Simulation summary

cubic BaPbO3 [Pm-3m] / r2SCAN meta-GGA / K_0: 120 GPa
NiPd₂CoGe₄ [Pm], +1.5% uniaxial strain along [001] / LAK / N(E) within ~0.2 eV of E_F: 0.277 states/eV per atom
Mn₂Ca₂N [P4/mmm], -0.5% biaxial strain in the (001) plane / r²SCAN+rVV10 / N(E) within ~0.4 eV of E_F: 0.625 states/eV per atom
Al₄GaSb₅ [Imm2], -1.5% biaxial strain in the (010) plane / HSE06@PBE / calculated bandgap energy: 1.47 eV [experiment: Al0.8Ga0.2Sb (alloy, F-43m): band gap = 1.49 eV (300 K, cast ingot, p-type 8.6e17 to 2.8e18 cm-3, optical)]
Si3C2Ge [I-4m2], -3% biaxial strain in the (001) plane / DFT-LDA (remark: doubtful) / ΔE vs. the undeformed cell: 20.78 meV atom⁻¹
HgInNaEu [P4/nmm] / DFT (PBE) / volume per atom: 28.2 A^3/atom
InGaAlAs3 [P3m1] / r²SCAN+D3(BJ) / K_0: 70 GPa
Fe₂Ni [Fm3̄m] / r2SCAN meta-GGA / volume per atom: 13.8 A^3/atom
CsCl-type MgAu / MS2 / calculated bandgap energy: 0.00 eV
CoP [P63/mmc] / DFT-LDA / volume per atom: 11.3 A^3/atom [experiment: CoP (Pnma): volume = 11.66 Å³/atom (diffraction)]
InGaSb2 [Cm] / DFT-LDA (remark: doubtful: it includes the strain energy of another functional's geometry) / formation energy per atom: -0.08 eV atom⁻¹
hafnium zirconate (HfZrO₄) [R3̄m] / DFT (PBEsol) / lattice constant a: 3.572 Å / c lattice constant: 17.50 Å / mass per unit volume: 8.595 g/cc / average nearest-neighbor distance ⟨d_NN⟩: 2.183 Å
BiNa₂SbO₆ [R3] / DFT (PBE) (remark: doubtful) / reciprocal of the direction-averaged inverse hole effective mass: 4.871 m_0
MoWO₆ [P2₁], -1.5% uniaxial strain along [010] / DFT (PBE) (remark: doubtful) / CBM effective mass: 0.58 m_0
InGaAsSb [R3m] / PBEsol+D3(BJ) / formation energy per atom: -0.11 eV atom⁻¹
Zn₃S₂Se [P3m1], +3% biaxial strain in the (0001) plane / HSE06@PBE / calculated smallest direct gap: 2.419 eV
Be₂CuAs₂ [P3̄m1] / MACE-MPA-0 (machine-learned potential) (remark: without LO-TO splitting) / highest Γ-point phonon frequency: 411 1/cm
Al₆AgAuLa₂ [P4mm], +1% uniaxial strain along [010] / DFT (PBE) / N(E) within ~0.2 eV of E_F: 0.259 states/eV per atom
diplatinum silicide (Pt₂Si) [P6̄2m], +1.2% uniaxial strain along [0001] / r2SCAN meta-GGA / lattice constant a: 6.451 Å / c lattice constant: 3.658 Å / mass per unit volume: 15.80 g/cc / average nearest-neighbor distance ⟨d_NN⟩: 2.407 Å / shortest Pt–neighbor distance in the first coordination shell: 2.361 Å / d_max from Pt to its first coordination shell: 2.870 Å [experiment: unstrained Pt2Si (β, Fe2P type, P-62m): a = 6.54, c = 3.606 Å, density = 16.271 g/cm³ (X-ray density)]
PtZrSi₂ [Pmn2₁], +1.2% biaxial strain in the (001) plane / DFT (PBEsol) / lattice constant a: 4.114 Å / b-axis lattice constant: 5.817 Å / c lattice constant: 5.237 Å / mass per unit volume: 9.076 g/cc / average nearest-neighbor distance ⟨d_NN⟩: 2.585 Å / shortest Si–neighbor distance in the first coordination shell: 2.532 Å
Ge₂Si [P3m1] / GFN1-xTB (tight binding) / isotropic shear modulus μ (Hill approximation): 36.67 GPa / Young's modulus (Voigt–Reuss–Hill average): 94.31 GPa / elastic constant C11: 127.5 GPa / elastic constant C12: 50.50 GPa / elastic constant C13: 43.21 GPa
barium iron tantalate (Ba₂FeTaO₆) [P4/mmm] / DFT (PBEsol) / magnetic moment: 0.40 μ_B/atom
In6NP3Sb2 [P3m1] / MS2 / N(E) within ~0.4 eV of E_F: 0.078 states/eV per atom
germanium-IV / GFN1-xTB (tight binding) / K_0: 63 GPa [experiment: Ge (diamond, Fd-3m): bulk modulus = 75 GPa (single crystal, adiabatic)]
Al₂NiCo [P4/mmm], at 6 GPa / DFT (PBEsol) / N(E) within ~0.2 eV of E_F: 0.532 states/eV per atom / avg. Fermi velocity v_F: 3.942 10⁵ m/s
Sn₂GeSi₅ [Cmm2] / MACE-MPA-0 (machine-learned potential) / formation energy per atom: 0.10 eV atom⁻¹
WZ gallium monoarsenide / HSE06 hybrid DFT / calculated smallest direct gap: 1.407 eV [experiment: GaAs (F-43m): band gap = 1.4 eV (300 K)]
SbInNi₂O₆ [R3], +3% biaxial strain in the (0001) plane / DFT (PBEsol) / largest local spin magnetic moment μ_spin: 1.395 μ_B / ΔE vs. the undeformed cell: 16.55 meV atom⁻¹ / mean biaxial stress (tension positive): 8.265 GPa [experiment: unstrained SbInNi2O6 (trigonal corundum-related Ni3TeO6 type, R3): ordered moment = 1.89 μB (for Ni, 1.7 K, neutron powder diffraction)]
ZnCdAsBr [R3m] / DFT (PBEsol) / calculated bandgap energy: 0.00 eV
NiPtGe₂ [Pmc2₁], -2.4% biaxial strain in the (001) plane, other dimensions held / WC / N(E) within ~0.2 eV of E_F: 0.273 states/eV per atom
Ti₂W₂Si₃Ge [Pmm2], -2% biaxial strain in the (010) plane / DFT (PBEsol) / lattice constant a: 2.980 Å / b-axis lattice constant: 8.160 Å / c lattice constant: 4.685 Å / mass per unit volume: 9.040 g/cc / average nearest-neighbor distance ⟨d_NN⟩: 2.604 Å / shortest Ti–neighbor distance in the first coordination shell: 2.602 Å
Hf₂GeSiO₈ [I4̄] / SevenNet-l3i5+D3(BJ) (machine-learned potential) (remark: without LO-TO splitting) / highest Γ-point phonon frequency: 829 1/cm